Computed values

With r2SCAN+U, we obtain for RhVO4 (Cmcm) a formation energy per atom of -1.78 eV atom⁻¹.
With r2SCAN meta-GGA, we obtain for RuAl3 (I4/mmm) a computed VBM–CBM gap of 0.00 eV.
Calculations on Ba4Ir3O10 (Cmce) with r2SCAN meta-GGA yield an average volume per atom of 14.9 Å3/atom. Experimentally, it has a volume of 14.98 Å³/atom (diffraction).
Calculations on Mo2TcGe (P4_2/mmc) with DFT (PBEsol) yield a compression modulus of 265 GPa.
Calculations on Na2TiMoO6 (R3) with r2SCAN meta-GGA yield an average volume per atom of 11.3 Å3/atom.
With r2SCAN meta-GGA, we obtain for MgHf(BO3)2 (R-3) a ρ of 5.43 g/cm³, an energy above the convex hull of competing phases of 5 meV atom⁻¹ and a cohesive energy (E_coh) of 6.82 eV atom⁻¹.
With r2SCAN+rVV10, we obtain for Sr2Bi4Ti5O18 (Aea2) a magnetic moment of 0.00 μB/atom.
With perturbation theory (r2SCAN), we obtain for BiSbTe3 (R3m) (temperature: 600, bands: hse06, carriers: holes, doping: 19) an ion-clamped dielectric constant passed to AMSET of 29.5.
Calculations on RhGeTe (Pbca) (temperature: 600, bands: hse06) with Boltzmann transport with scattering in proportion to the density of states (r2SCAN's bands fitted to HSE06's, with spin-orbit coupling) yield a Seebeck coefficient S at 600 K and zero doping for a scattering rate proportional to the density of states of -423 uV/K.
Calculations on Na5Ca2N (R-3m) (spin-orbit: if heavy) with r2SCAN meta-GGA yield a r2SCAN resistivity of a square wire of width 8 nm at 300 K, including any spin-orbit correction of 14.1 micro-ohm cm.
Calculations on CH2BN (Pmm2) with r2SCAN+rVV10 yield a ρ of 1.70 g/cm³, an energy above the convex hull of competing phases of 21 meV atom⁻¹ and a cohesive energy (E_coh) of 5.37 eV atom⁻¹.
With r2SCAN meta-GGA, we obtain for Na4Ga3Ti3O12I (P-43n) a formation energy per atom of -2.49 eV atom⁻¹.
Calculations on the (001) surface of V2O5 (Pmmn) with r2SCAN meta-GGA yield a specific surface energy of 0.13 J/m^2.
Calculations on CuAuGaAlTe4 (I-4) (temperature: 900, bands: hse06, carriers: holes, doping: 19) with r2SCAN's bands fitted to HSE06's (with spin-orbit coupling) yield an input bandgap (HSE06+SOC) of 1.00 eV.
With HSE06 hybrid DFT, we obtain for stannite Cu2CdSiTe4 (I-42m) a computed minimum direct band gap of 1.33 eV.
Calculations on LaYAl2O6 (Pmc21) with MPB, on r2SCAN with the gap of HSE06 yield a shortest anomalous-dispersion wavelength λ_min of a waveguide of 513 nm.
With r2SCAN+U with independent particles and r2SCAN+U's gap, at long wavelengths, we obtain for Ba2CuO3 (C2/m) an IPA birefringence Δn(0) in the static limit of 2.437 and a static refractive index in the independent-particle approximation of 3.19.
Calculations on Y2Sc4Si6O21 (C2) with r2SCAN meta-GGA yield a magnetic moment of 0.00 μB/atom.
With r2SCAN meta-GGA, we obtain for CaZn7O8 (P3m1) a G of 36 GPa and an elastic modulus of 98 GPa.
Calculations on Ho3Mn2Cu7 (R-3m) with revTPSS (remark: 4f levels left out) yield a computed VBM–CBM gap of 0.00 eV.
With HSE06 hybrid DFT, we obtain for GeN2S2O8F6 (C2/m) a computed minimum direct band gap of 3.52 eV.
With r2SCAN meta-GGA, we obtain for the (0001) surface of Mg4SnW2O12 (R-3) an E_vac − E_VBM of 8.25 eV.
Calculations on NaLiBe2As2 (P4/nmm) (temperature: 300) with Boltzmann equation in PET-MAD, on a structure that the potential relaxed and DFT didn't yield a direction-averaged lattice thermal conductivity at 300 K from the phonon BTE with a machine-learning interatomic potential of 6.31 W/mK, a lattice contribution to the thermal conductivity at 300 K, maximum over all directions (Boltzmann transport, machine-learnt potential) of 8.41 W/mK, a LTC in the most thermally resistive direction at 300 K from the phonon Boltzmann equation with MLIP force constants of 2.11 W/mK, a max-to-min anisotropy ratio of the phonon thermal conductivity at 300 K from BTE calculations with a machine-learned force field of 3.98, an average lattice thermal conductivity without isotope scattering at 300 K from the Boltzmann transport equation with a machine-learned interatomic potential of 6.32 W/mK and a mean frequency-normalised phonon linewidth at 300 K from MLIP-based Boltzmann transport of 2.07 %.
Calculations on ScSbO4 (P2/c) with r2SCAN meta-GGA yield a phononic thermal conductivity κph parallel to the crystallographic a axis at 300 K from the BTE at the r2SCAN level of 15.14 W/mK, a BTE-calculated b-direction phonon thermal conductivity κph at 300 K in r2SCAN of 14.47 W/mK, a phonon thermal conductivity along the c axis at 300 K from r2SCAN Boltzmann transport calculations of 18.07 W/mK, a phonon mean free path at which the normalized cumulative κL reaches 0.5 (BTE with r2SCAN, T = 300 K) of 60.4 nm, a Tr(κL)/3 of the isotopically pure material at 300 K (BTE, r2SCAN functional) of 15.95 W/mK and a four-phonon scattering fraction for heat-carrying modes at 300 K from the Boltzmann transport equation with r2SCAN of 2.3 %.